PBEsol predicts that trigonal Te [P3121, #152] has a cell volume per atom of 32 Å³ per atom. In experiments on it, the volume is 33.99 Å³/atom (diffraction).
vdW-DF-C09 predicts that a (11-20)-oriented surface of ordered Sc0.5Ga0.5N [P3m1, #156] (10.2 Å film) has an IP of 4.3 eV.
PET-OMat-S (machine-learned potential) gives CoCuSi4 [R-3m, #166] a min. optical phonon freq. at Γ (imag. as negative) of 89.80 cm⁻¹.
PBE gives a Sr atom occupying an Y lattice site (SrY) in YB2C2 [P4/mbm, #127] (1 in 8) a substitution energy of 1.0 eV.